Calculated properties

At the PBEsol level, ordered Zr2Te2.5S0.5 (C2/m) (biaxially strained by +3% in the (010) plane, cell otherwise fixed) shows a calculated bandgap of 0.00 eV.
At the PET-OMat-S (machine-learned potential) level, Ni2CuSn (Pmmn) shows a minimum optical phonon frequency ω_min at the Γ point (imaginary modes negative) of 73.89 cm^-1.
At the PBEsol level, ordered Al0.5In0.5CrO4 (P-3m1) (remark: without LO-TO splitting) shows an ω_max(Γ) of 1018 cm^-1.
When unstrained HgS (P3221) is measured, the band gap is 2.0 eV. At the SCAN0 level, cinnabar (mercury sulfide) (P3_221) (shear strain of +1.5% between the [1-100] and [11-20] directions) shows a calculated minimum direct band gap of 3.424 eV.
At the LDA level, Al2B6N5P3 (P3m1) (remark: doubtful: the gap is so narrow that the bands may be inverted) shows a harmonic mean of the directional hole effective masses of 0.384 m₀.
According to LDA, Be2Zn3SSe4 (I-4m2) has a harmonic mean of the directional hole effective masses of 0.330 m₀.
According to MACE-MPA-0 (machine-learned potential), Li4UO5 (I4/m) (ε_biax = +2.25% in the (001) plane) has a strain energy per atom of 4.262 meV per atom and an average in-plane stress (σxx + σyy)/2 (tensile > 0) of 2.694 GPa.
At the LDA level, ordered Ge0.75Si0.25 (P2_1/m) (biaxially strained by +2% in the (001) plane, cell otherwise fixed) shows a calculated bandgap of 0.00 eV.
According to r2SCAN, Sc4SiGe3 (Cm) has a θD^el of 470.1 K.
According to rVV10, HfNbZrS6 (R3) has a crystal density of 4.709 g/cm^3, an avg. NN distance rNN of 2.530 Å, a lattice parameter a of 6.212 Å, a cell length c of 17.57 Å and an average of the 6 shortest interatomic distances from the Zr site of 2.585 Å.
According to WC, FeNi3S4 (P-43m) has an electronic DOS in a window of about ±0.2 eV centered on the Fermi energy of 0.577 states/eV per atom, an electron spin polarization in an energy window around EF of 51.69 % and a largest on-site spin moment of 0.682 μ_B.
At the r²SCAN+D3(BJ) level, CB4Cl6O (R3m) (0.5 GPa) shows an electron effective mass of 2.99 m₀.
At the r²SCAN+rVV10 level, MnV2B4 (Immm) shows an electronic DOS in a window of about ±0.2 eV centered on the Fermi energy of 0.366 states/eV per atom, an electron spin polarization in an energy window around EF of 1.44 % and a largest on-site spin moment of 2.436 μ_B.
At the PBEsol level, ordered Cd0.2Hg0.8Se0.2Te0.8 (Imm2) shows an atomic volume of 33.4 Å3/atom.
At the r2SCAN level, ordered Ba0.5Sr0.5HfO3 (I-42m) (remark: doubtful) shows a harmonic mean of the directional hole effective masses of 1.948 m₀.
At the r2SCAN level, PbSb3 (R-3m) shows an electronic DOS in a window of about ±0.2 eV centered on the Fermi energy of 0.339 states/eV per atom.
At the LAK level, Ti3MoSi4 (Pm) shows a calculated bandgap of 0.00 eV.
According to r2SCAN, MnFe5CoGe (P2/m) (+1% biaxial strain in the (100) plane) (remark: doubtful: the average over energy may be far from the value at the Fermi level itself, and can even change the other way) has an electronic DOS in a window of about ±0.4 eV centered on the Fermi energy of 0.609 states/eV per atom.
At the r2SCAN level, Sn4STe3 (R3m) shows a heat of formation of -0.28 eV per atom.
Experiment gives TiO2 (Pbca) a refractive index of 2.6 (brookite, at 589 nm, single value). According to HSE06, brookite TiO2 (Pbca) has a strong-absorption onset (α = 10 μm⁻¹) of 4.407 eV, a R at 589 nm of 17.79 %, a real part of the complex refractive index at 589 nm of 2.459, a 589 nm extinction coefficient of 0.000, a real part of the complex refractive index at 193 nm of 1.867 and a 193 nm extinction coefficient of 1.760.
At the PET-OMat-S (machine-learned potential) level, Hf3Co3GeSi2 (P-6) shows a K0 of 173 GPa.
At the MACE-MPA-0 (machine-learned potential) level, ScCoC2 (Amm2) shows a Voigt–Reuss–Hill shear modulus of 102.3 GPa, a Hill-averaged Young's modulus of 258.7 GPa, a νH of 0.264, a longitudinal sound velocity vl (polycrystalline) of 7.956 km/s, a polycrystalline shear wave velocity of 4.503 km/s and a θD^el of 680.3 K.
According to r²SCAN+D3(BJ), C2As2O6S2 (C2/c) (6 GPa) has a crystal density of 3.542 g/cm^3, an avg. NN distance rNN of 1.486 Å and an average As-site bond length (first coordination sphere) of 1.920 Å.
At the r2SCAN level, B2Al5As4Bi3 (R3m) (4 GPa) shows an atomic volume of 22.5 Å3/atom.
According to LDA, CaPb2Te3 (Immm) has a harmonic mean of the directional hole effective masses of 0.168 m₀, a Voigt–Reuss–Hill shear modulus of 26.88 GPa, a Hill-averaged Young's modulus of 67.94 GPa, a νH of 0.264 and a longitudinal sound velocity vl (polycrystalline) of 3.416 km/s.
According to r2SCAN, Ca2SF2 (P-3m1) has a Voigt–Reuss–Hill shear modulus of 42.93 GPa, a Hill-averaged Young's modulus of 107.7 GPa, a C11 of 118.0 GPa, a C12 of 41.60 GPa and a C13 of 50.99 GPa.
According to HSE06+D3, C6H8B2O4 (P-1) has a calculated bandgap of 4.34 eV.
At the r²SCAN+rVV10 level, ordered Sn0.5Si0.5C (Pmm2) shows an atomic volume of 15.1 Å3/atom.
According to r2SCAN, Cu2LaYS4 (I-4m2) has an electron effective mass of 1.02 m₀.
According to r²SCAN+rVV10, SrPb2Te3 (P-3m1) has an atomic volume of 35.3 Å3/atom.
At the r2SCAN level, TiWPd2Si2 (P2_1/m) shows a crystal density of 9.511 g/cm^3, an avg. NN distance rNN of 2.457 Å, a lattice parameter a of 6.380 Å, a cell parameter along the b axis of 3.700 Å, a cell length c of 7.408 Å and a lattice angle β of the conventional cell of 90.94 °.
At the rSCAN level, Na2FeSnS4 (Fmm2) shows a largest on-site spin moment of 3.357 μ_B.